At the r²SCAN+rVV10 level, pseudomorphic Pt/Al(110) (remark: this method missed its lab check on wetting; the first layer mixes with or tears the substrate; a form with a torn or sheared substrate is lower) shows a formation energy per atom of monolayer 3 relative to the unstrained bulk metal of 0.04 eV and an energy to add 2 monolayers together from the unstrained bulk metal, per cell with one atom in each of -1.14 eV.
At the r²SCAN level, a Zn atom (bonded to 4 O; 2.33 Å from the defect) at interstitial H (charge -1; as a hydroxyl; nearest metals Zn at 2.3 Å, In at 2.4 Å, Zn at 2.4 Å, Zn at 2.5 Å and Zn at 2.8 Å) in amorphous InGaZnO$_4$ (remark: not checked against measurements; a learned potential made the glass; it may ionize in a larger cell; metals trap two of the electrons, and in HSE06 such forms are almost never as stable as charge +1; includes a lasting rearrangement of the glass; without the cell's charged background, about 0.2 eV higher per unit of positive charge; with the core hole its sign may differ) shows an initial-state Zn 1s core-level binding energy shift relative to the Zn average in the defect-free film of 0.48 eV and a Zn 1s BE shift (initial state only, same atom, defective minus pristine) of 0.59 eV.
At the r²SCAN+rVV10//rev-vdW-DF2 level, atomic Cl adsorbed on Ru/Si-terminated CsCl-type RuSi(110) (remark: the same calculation in rev-vdW-DF2 missed its lab check on binding energies) shows a Gibbs free energy change on adsorption (harmonic) at 200 °C and 10 Pa of -2.11 eV, a Gibbs free energy change on adsorption (harmonic) at 300 °C and 10 Pa of -1.92 eV and a Gibbs free energy change on adsorption (harmonic) at 400 °C and 10 Pa of -1.72 eV.
According to HSE, an iridium-for-silicon substitution (IrSi) in α-quartz silicon dioxide [P3$_2$21, trigonal] (charge 0, spin 3/2, about C1 symmetry, nucleus: Ir with 4 O at 1.84 to 1.86 Å, part of the defect and with the most spin) (remark: transition-metal guests' couplings missed their lab check; much of the isotropic part may be the PAW potential's error; the PAW potential made test molecules' isotropic parts too large; the orbital term is left out, and may be large; the isotropic part lacks core polarization; in a test radical the isotropic part was over 25% off the all-electron value) has an iridium-193 hyperfine tensor eigenvalue closest to zero of -84.1 MHz, an intermediate-magnitude principal component of the Ir-193 HFC tensor of -86.1 MHz and a ¹⁹³Ir A-tensor principal component of greatest magnitude of -92.6 MHz.
According to r²SCAN, an O atom (bonded to 1 Ga and 3 Zn; to 1 Ga and 2 Zn without the defect; 2.60 Å from the defect) at an O vacancy holding two H (charge 0; as two H on metals; the missing O was bonded to 2 Ga and 1 Zn; nearest metals Zn at 1.9 Å, Ga at 1.9 Å, Ga at 2.1 Å, Ga at 3.0 Å and Ga at 3.1 Å) in amorphous 1:1:4 indium-gallium-zinc oxide (remark: not checked against measurements; a learned potential made the glass; includes a lasting rearrangement of the glass; with the core hole its sign may differ) has an initial-state O 1s core-level binding energy shift relative to the O average in the defect-free film of 0.12 eV and an O 1s BE shift (initial state only, same atom, defective minus pristine) of 0.38 eV.
According to HSE06//r²SCAN+rVV10, the removal of one surface atom as CO(g) on O-covered diamond(100) at 1.0 O atoms/nm², starting from the clean (2×1) symmetric-dimer surface (1.01 nm² cell) (remark: not checked against measurements; an upper bound; r2SCAN+rVV10's magnetism here may be an artefact) has a removal energy at the easiest site found, with any ligands taken from the surface of 4.23 eV.
According to LAK + defect scattering theory, the nitrogen interstitial (N$_{i}$) in metallic rhodium [Fm-3m, cubic] has a residual resistivity increase per at.% of defects, dilute limit of 2.15 μΩ cm per at.%.
According to transition-state theory on HSE06-D3(BJ)//r²SCAN+rVV10, the reaction Ru(dmbd)(CO)3 → Ru(dmbd)(CO)2* + CO (Ru(dmbd)(CO)3 = tricarbonyl(2,3-dimethylbutadiene)ruthenium) on amorphous HfO$_2$ surface with an OH density of 6.7 nm⁻² (1.19 nm² cell, gas at 10 Pa) (remark: r2SCAN+rVV10 missed its lab check on sticking probabilities; one patch of a glass that a learned potential made; other bonds change too; the saddle may be that of another motion) has an Arrhenius activation energy at 250 °C, relative to the adsorbed state of 1.94 eV, a log k (base 10, k in s⁻¹) for the surface reaction from the adsorbed state at 250 °C of -5.5, a log10 k$_r$ (reverse reaction, k$_r$ in s⁻¹) at 250 °C of 6.9 and a log10 of the reaction probability per impingement at T = 250 °C of -12.3.
According to HSE06 at r²SCAN's lattice, F on O's site next to a vacancy of Si in Si2N2O [Cmc21] (charge -3, C1 symmetry) has a d(F–Si) at the defect of 1.572 angstrom.
At the ωB97M-V//ωB97X-D3(BJ) level, TiClBr$_2$⁻(g) → TiBr$_2$⁻(g) + Cl(g) (remark: not checked against measurements; a ground state's spin is unsure) shows a dissociation energy (T = 0 K) of 5.27 eV.
According to PBE0-D3(BJ), the gas-phase reaction HfCl4(C2H4) → HfCl4 + C2H4 (remark: not checked against measurements) has a bond dissociation energy at 298 K (as an enthalpy) of 18.6 kJ mol⁻¹ and an entropy of reaction, ΔS$_{rxn}$ (T = 298 K, P = 1 bar) of 125 J/(mol K).
At the HSE level, a Si dangling bond (backed by three O) with added OH near the interface of SiO2 on the polar faces of 4H-SiC (4.6 Å into the amorphous SiO2 from interface 1, the Si face, (0001), of 4H-SiC against SiO2) (remark: one site in one model) shows a total spin magnetic moment (q = 0) of 0.00 μB.
At the harmonic transition-state theory on r²SCAN+rVV10//rev-vdW-DF2 level, the reaction Al(CH3CH(CH2)CH3)F* → Al(CH3CH(CH2)CH3)* + F* on Al/Rh-terminated RhAl(110) (remark: the same calculation in rev-vdW-DF2 missed its lab check on barriers) shows a log10(k$_1$/s⁻¹), forward step, T = 200 °C of 4.0, a log10(k$_1$/s⁻¹), forward step, T = 300 °C of 5.6, a log10(k$_1$/s⁻¹), forward step, T = 400 °C of 6.7 and a common logarithm of the rate constant of the back reaction in s⁻¹ per site, at 300 °C and unit coverages of 10.8.
At the CCSD(T)//ωB97X-D3(BJ) level, the gas-phase dissociation TaHCl → TaH + Cl (remark: not checked against measurements; includes a large, rough spin-orbit shift; a ground state's spin is unsure) shows a BDE at 0 K of 4.72 eV.
At the HSE06 ΔSCF on r²SCAN geometries level, an O atom (neighbours Zn at 2.03 Å (which has 3 O), In at 2.11 Å (4 O), In at 2.19 Å (6 O), In at 2.25 Å (6 O); 2.56 Å from the defect) at interstitial H (charge -1; as H on metal; nearest metals Zn at 1.7 Å, In at 2.0 Å, Zn at 2.5 Å, Ga at 3.1 Å and Zn at 3.1 Å) in amorphous In-Ga-Zn oxide (In:Ga:Zn = 1:1:2) (remark: not checked against measurements; a learned potential made the glass; usually not the lowest form at this charge; without the cell's charged background, about 0.2 eV higher per unit of positive charge) shows an oxygen 1s core-level binding energy minus its mean value in the film without defects of -0.34 eV.
According to rev-vdW-DF2, the dissociation of adsorbed H$_2$ into 2 H adatoms on Ru(0001) with C$_2$H$_5$ preadsorbed at 5.9 nm⁻² (1.02 nm² cell) (remark: this method missed its lab check on clean surfaces' barriers; getting through the layer probably has a higher barrier; no saddle, as the path falls straight to the products; the top lies below the separated reactants or products) has a highest energy on the proposed pathway, referenced to products adsorbed on separate slabs of 1.06 eV and an E$_a$,app along the proposed path (gas-phase reactant as reference) of -0.11 eV.
At the RPBE//r²SCAN+rVV10 level, the reaction AsCl3(g) → AsCl2* + Cl* (dissociative adsorption) at two bonded surface atoms (bare Si and bare Si) on otherwise H-covered Si(110) (1.25 nm² cell) (remark: not checked against measurements) shows a ΔE$_{ads}$ before reaction (negative if bound) of 0.18 eV and an energy of the product relative to the separated reactants of -1.88 eV.
According to r²SCAN-D4//ωB97X-D3(BJ), the homogeneous gas-phase protolytic reaction between Pt(CH$_2$CHCH$_2$)$_2$ and HCOOH producing Pt(CH$_2$CHCH$_2$)(HCOO) and CH$_3$CHCH$_2$ (remark: the same calculation in ωB97M-V missed its lab check on activation energies; part of the path wasn't followed, so the barrier may be higher) has an activation enthalpy at 298 K relative to the separated reactants on the singlet surface of 26.9 kJ mol⁻¹.
According to r²SCAN, a Ga atom (bonded to 5 O; 3.15 Å from the defect) at an O vacancy holding one H (charge -1; as H on metal; the missing O was bonded to 3 Ga; nearest metals Ga at 1.4 Å, Zn at 2.0 Å, Ga at 2.3 Å, Zn at 3.0 Å and Ga at 3.2 Å) in amorphous In-Ga-Zn oxide (In:Ga:Zn = 1:2:1) (remark: not checked against measurements; a learned potential made the glass; metals trap two of the electrons, and in HSE06 such forms are almost never as stable as charge +1; without the cell's charged background, about 0.2 eV higher per unit of positive charge; with the core hole its sign may differ) has an initial-state Ga 1s core-level binding energy shift relative to the Ga average in the defect-free film of -0.30 eV and a Ga 1s BE shift (initial state only, same atom, defective minus pristine) of -0.10 eV.
At the r²SCAN level, BaPdSn3 [I4mm] shows a unit-cell edge length a of 4.925 angstrom and a length of lattice vector c of 11.257 angstrom. Measurements on BaPdSn3 (I4mm) find a = 4.879 Å (X-ray powder diffraction).
According to LAK on r²SCAN geometries, Se-doped InP (F-43m, 6.1×10²⁰ cm⁻³, 3.12% of P sites substituted) (periodic array of neutral dopants, at the undoped r2SCAN+rVV10 lattice, no spin-orbit coupling) (remark: not checked against measurements) has a penetration of the Fermi level into the rigid conduction band of the undoped host filled with as many electrons of 0.819 eV and a density of states at the Fermi energy for a rigid-band model of the pristine host with equal electron density of 5.2e+21 per eV per cm³.
According to PBE0-D3(BJ), the gas-phase reaction SnMe(NH2)3 → Sn(NH2)3 + Me has a bond dissociation energy at 298 K (as an enthalpy) of 260.6 kJ mol⁻¹ and an entropy of reaction, ΔS$_{rxn}$ (T = 298 K, P = 1 bar) of 148 J/(mol K).
At the r²SCAN+rVV10 level, the reaction Al (adatom) + Ge (top layer) → Al (top layer) + Ge (adatom) (an adatom's exchange into the top layer) on bare germanium (001) wafer surface, 2×1 reconstructed (2.56 nm² cell) (remark: not checked against measurements) shows a net energy change on reaction, ΔE of 0.07 eV and a reaction energy to the product at the most stable site found of -0.05 eV.
At the r²SCAN+rVV10 level, the reaction O-H* + Ru(EtCp)(dmpd) → O-Ru(dmpd)* + EtCpH (Ru(EtCp)(dmpd) = (2,4-dimethylpentadienyl)(ethylcyclopentadienyl)ruthenium) on β-Si$_3$N$_4$(0001) with 6.0 OH/nm² and 6.0 NH/nm² (1.50 nm² cell) (remark: this method missed its lab check on barriers; the slab has a lower form) shows a transition-state energy relative to the adsorbed state of 1.71 eV and a TS energy relative to separated reactants of 0.70 eV.
At the transition-state theory on CCSD(T)//PBE0-D3(BJ) level, the gas-phase reaction Zr(NEt2)(OMe)3 → ZrH(OMe)3 + EtN=CHMe (remark: not checked against measurements; the saddle lies below the separated products) shows a log10(k∞/s⁻¹) at 200 °C of -5.1, a log10(k∞/s⁻¹) at 300 °C of -2.0 and a log10(k∞/s⁻¹) at 400 °C of 0.3.
At the r²SCAN+rVV10 with HSE06 band edges level, Cl on N's site in h-BN [P63/mmc] (in the growth that favours it most, with chemical potentials relative to the elements of -1.56 eV for Cl and -2.81 eV for N) (remark: not converged with the cell's size; not checked against measurements) shows a defect formation energy at the valence band maximum (q = +1) of 3.78 eV, a defect formation energy at the valence band maximum (q = 0) of 5.90 eV, a defect formation energy at the valence band maximum (q = -1) of 10.91 eV, a defect formation energy at the valence band maximum (q = -2) of 15.78 eV and a formation energy (E$_F$ = E$_g$/2) of 5.90 eV.
At the optB88-vdW//rev-vdW-DF2 level, the elementary step Ir(C$_2$H$_4$)F$_5$* → IrF$_5$* + C$_2$H$_4$* on IrAl(110) with mixed Al/Ir termination (remark: this method puts whole depositions too far uphill) shows a reaction energy for separately adsorbed reactants and products of -1.10 eV.
According to transition-state theory on rev-vdW-DF2//r²SCAN+rVV10, the reaction O-H* + CoCp2 → O-Co(C5H5)* + CpH (CoCp2 = bis(cyclopentadienyl)cobalt) on Cu2O(100) with 5.6 bridging OH per nm² (a model of copper's native oxide) (1.43 nm² cell, gas at 10 Pa) (remark: not checked against measurements; its electronic state is in doubt) has a log10(k$_{des}$/s⁻¹) of the gaseous product at 250 °C of 12.7.
At the GGA-PBEsol level, the Mo/O/Mo sandwich with bcc (110) leads and an O coverage of 44.5 atoms/nm² (listed from the bottom up, close-packed rows parallel) (remark: the same calculation in r2SCAN missed its lab check; an idealized interface; the parted faces rebuild; a lower structure may exist) shows a work of separation for the easiest cleavage plane of 0.81 J/m^2.
According to HSE06+rVV10 on r²SCAN+rVV10 geometries, one Ag atom on suspended single-layer 1H-WSe$_2$ with one O substituting for Se on the upper side (where it lands from above, in a periodic sheet of 81 atoms) has an E$_{HOMO}$ − E$_{vac}$ (atom side) of -4.39 eV and an absolute LUMO level on the vacuum scale, atom side of -3.62 eV.
At the r²SCAN-D4/SMD//B3LYP-D4 level, the aqueous cleavage of the Ge-Te bond of GeH2(OH)-TeGeH3 (a cluster model of GeTe) by H3PO4 (3 further explicit waters, etchant at 1 mol/L, direct path with no adduct) (remark: this method missed its lab check; the change with temperature is unreliable; the vibrations don't confirm a saddle) shows a per-bond log10 TST rate (rate in s⁻¹) for 1 M etchant at T = 80 °C of 0.8 and a per-bond log10 TST rate (rate in s⁻¹) for 1 M etchant at T = 160 °C of 0.9.
According to RPBE on r²SCAN geometries, Au interstitial in a-Ti$_{37}$Al$_{27}$C$_{36}$ (relaxed from the largest voids, mean over sites) (remark: the same calculation in r2SCAN missed its lab check; a learned potential made the glass; single hops understate the barrier to diffusion) has an energy barrier of the most facile single hop of 0.84 eV and a solution energy at the easiest hop's saddle against bulk Au of 0.50 eV.